Simulation summary

According to PBE+U, GdCo2Al9 in P6/mmm has a lattice parameter along the a axis of 7.864 Å and a lattice parameter c of 3.819 Å. At the r2SCAN+SOC level, B1 lead(II) sulfide (under +3.6% shear between [001] and [110]) shows a lowest optical-branch frequency at the BZ center (negative for an imaginary mode) of -56.14 cm^-1. At the DFT-PBE level, Pb2SSe in R-3m (-1.5% strain along [1-100], no Poisson relaxation) shows an E_strain of 1.818 meV/atom and a longitudinal stress in uniaxial tension (+) or compression (−) of -1.344 GPa. According to PET-OMat-S (machine-learned potential), Zn5HgS6 in P3m1 has a lowest optical-branch frequency at the BZ center (negative for an imaginary mode) of 30.35 cm^-1. At the DFT-r2SCAN level, Ga in Cmce (at 8 GPa) shows a DOS near EF (about ±0.2 eV) of 0.146 states/eV per atom. At the DFT (LDA) level, Sn4S7Se in R3m (-2.4% equibiaxial strain in (10-10), other strain components zero) shows an E_strain of 9.884 meV/atom and an average in-plane stress (tensile positive) of -2.967 GPa. At the DFT-HSE06 level, Sr2SnTiO6 in P4/mmm shows a calculated smallest valence-to-conduction band gap at the same k-point of 3.791 eV. At the DFT-PBEsol level, K2NaCl3 in P-3m1 ((0001) in-plane biaxial strain of +0.75%) shows a mean atomic volume of 27.6 Å³ per atom. At the PBE+D3(BJ) level, WMoS2Se2 in P3m1 ((0001) in-plane biaxial strain of +2%) (remark: doubtful: the gap is so narrow that the bands may be crossed or inverted) shows a calculated electronic band gap of 0.10 eV. Experiment gives WMoS2Se2 (alloy, P63/mmc) an optical gap of 1.74 eV (nanostructure, UV-Vis absorbance). According to DFT-PBEsol, a sheet of VCrF6 has an average distance from each atom to its closest neighbor of 1.923 Å, a thickness between the outermost atoms of 2.043 Å, a lattice parameter along the a axis of 5.178 Å and an avg. NN distance at the F site (2 neighbors) of 1.932 Å. At the PET-OMat-S (machine-learned potential) level, Pt2GeNi in Pmn21 shows a K0 of 172 GPa. According to PBE+D3, alpha-magnesium antimonide has an enthalpy of formation of -0.39 eV per atom. Experimentally, Mg3Sb2 (P-3m1) has a formation enthalpy of -68.1 kcal/mol, or -0.591 eV/atom. According to PBE0, CdZn3Te4 in P3m1 (uniaxial [0001] strain of +1%) has a calculated smallest valence-to-conduction band gap at the same k-point of 2.276 eV. At the SevenNet-0 (machine-learned potential) level, Mg2HfZrO6 in Fm-3m shows an enthalpy of formation of -2.55 eV per atom. According to AM05, Hg4SiS6 in Cc has a calculated smallest valence-to-conduction band gap at the same k-point of 0.572 eV. At the DFT-PBE level, a sheet of HfSSe shows an ionisation energy of 5.68 eV. According to revTPSS, LaScSi2O7 in C2 (cell parameters taken from LaLuSi2O7) has a calculated electronic band gap of 4.66 eV. At the r2SCAN+D3(BJ) level, Cu2Cd3Sn3O8 in P4mm shows a DOS near EF (about ±0.4 eV) of 0.248 states/eV per atom, a degree of spin polarisation around EF of -4.64 % and a max. atomic spin moment ms of 0.142 μB. At the DFT-r2SCAN level, Rb2KVO8 in I-42m (remark: doubtful) shows a reciprocal of the direction-averaged inverse hole effective mass of 4.476 mₑ. At the DFT-PBEsol level, SnCd3Zn4O8 in Cm shows a crystal density of 6.397 g/cm³, an average distance from each atom to its closest neighbor of 2.018 Å, a lattice parameter along the a axis of 12.23 Å, a cell length b of 6.747 Å, a lattice parameter c of 5.323 Å and a β angle of the conventional unit cell of 91.77 degrees. At the DFT-PBEsol level, KLaHfTiO6 in F-43m shows a calculated electronic band gap of 2.36 eV. At the PET-MAD-S 1.6 (machine-learned potential) level, rock-salt PbSe in Fm-3m (remark: doubtful: it includes the strain energy of another functional's geometry) shows an enthalpy of formation of -0.69 eV per atom. In the lab, it shows a formation enthalpy of -24.6 kcal/mol (298 K). At the rSCAN level, LiAu2 in P-3m1 ((0001) in-plane biaxial strain of +1.2%) shows a DOS near EF (about ±0.2 eV) of 0.240 states/eV per atom and a Fermi velocity averaged over the Fermi surface of 12.53 10⁵ m/s. According to DFT-PBEsol, MoCo8Ni in P3m1 has a magnetic moment per atom of 1.25 Bohr magnetons per atom.